First-principles data

r²SCAN gives Ta2Nb2MoP5 [P-6m2, no. 187] (P-6m2 configuration, 0% heteroatomic pairs) an energy of formation of -0.97 eV/atom. rev-vdW-DF2 predicts that WS2 [P-6m2, no. 187] (pressure: 4.5 GPa) has a mean electron mass of 0.53 m_e. r²SCAN gives Hf5TiC2N4 [C2/m, no. 12] ((001) in-plane biaxial strain of +1.5%, no out-of-plane cell relaxation) a mean distance to the nearest neighbour of 2.250 Å, a shortest distance from C to its first shell of neighbours of 2.228 Å and a longest distance from C to its first shell of neighbours of 2.276 Å. HSE06 predicts that LuVN2 [P63/mmc] (remark: doubtful: it includes the strain energy of another functional's geometry) has an energy of formation of -1.39 eV/atom. PBEsol predicts that Zr3Ir [Pm-3n] has a volume of 19.1 Å³/atom. In the lab, Zr3Ir (I-42m) shows a volume of 20.59 Å³/atom (diffraction). MACE-MPA-0 (machine-learned potential) predicts that BaScGa2O6 [R-3, no. 148] has an energy of formation of -2.46 eV/atom. r²SCAN gives Rb2KAu3Bi2 [R-3m, no. 166] a mean electron mass of 0.32 m_e. PBEsol gives β-Ga2Se3 ([100]–[010] shear strain: +1.8%) a hole mass (harmonic mean over directions) of 0.280 m_e, an energy relative to the unstrained cell of 0.617 meV/atom and a shear stress of 0.449 GPa.